Q: What does MACE-MPA-0 (machine-learned potential) give for lithium niobite (LiNbO2) (+1% equibiaxial strain in (0001), other strain components zero)?
A: The energy relative to the unstrained cell is 2.961 meV/atom and the mean in-plane stress, positive in tension is 4.623 GPa.

Task: estimate the GGA-PBEsol result for ThBiSe (P4/nmm, no. 129) (at the lattice parameters of ThSbSe).
Answer: calculated band gap 0.00 eV

Q: What does MACE-MPA-0+D3(BJ) (machine-learned potential) give for Ba2YTaO6 (P4/mmm, no. 123)?
A: The formation energy is -3.33 eV/atom.

Q: What does r²SCAN give for ordered Sc0.625In0.375N (Pmm2, no. 25) (+2.4% uniaxial deformation along [010], cell otherwise fixed)?
A: The electron effective mass is 0.37 m_e.

Q: What does LDA give for w-BN (P63mc)?
A: The elastic constant C33 is 1109 GPa, the elastic constant C44 is 351.9 GPa, the Poisson's ratio (Hill average) is 0.123, the Vickers hardness (empirical estimate) is 62.09 GPa, the longitudinal speed of sound in a polycrystal is 16.40 km/s and the transverse speed of sound in a polycrystal is 10.75 km/s.
Experimentally, it has a Knoop hardness of 3400 kgf/mm² (wurtzite), a longitudinal speed of sound of 16000 m/s (wurtzite, orientational average, inelastic X-ray scattering) and a transverse speed of sound of 11450 m/s, or 11.45 km/s (wurtzite, orientational average, inelastic X-ray scattering). Experimentally, BN (cubic, F-43m) has a Poisson's ratio of 0.12 (polycrystal, 298 K).

Q: What does LDA give for 2H-WS2?
A: The lowest optical phonon at the zone centre (negative if imaginary) is 28.37 cm⁻¹.

Task: estimate the MACE-MPA-0+D3(BJ) (machine-learned potential) result for ordered Sc0.8In0.2N (Immm, no. 71) ((001)-plane biaxial strain: +3%).
Answer: volume 12.0 Å³/atom

Task: estimate the GGA-PBEsol result for Sc2O3 (R-3c, no. 167) (uniaxial [1-100] strain of -2%).
Answer: mean transverse strain 0.688 %

Q: What does rev-vdW-DF2 give for ordered AlSe0.75S0.25 (P3m1, no. 156)?
A: The hole mass (harmonic mean over directions) is 0.463 m_e.

Q: What does GGA-PBEsol give for In3Sn (Cm)?
A: The mean distance from the In site to its 7 nearest neighbours is 3.089 Å.

Task: estimate the PW91 result for Au (Fm-3m).
Answer: volume 18.2 Å³/atom
In the lab, it shows a volume of 16.96 Å³/atom (diffraction).

Q: What does HSE06@PBE give for ordered Sb2Se0.5Te2.5 (P1, no. 1) ((100)-plane biaxial strain: +3%)?
A: The calculated band gap is 0.46 eV.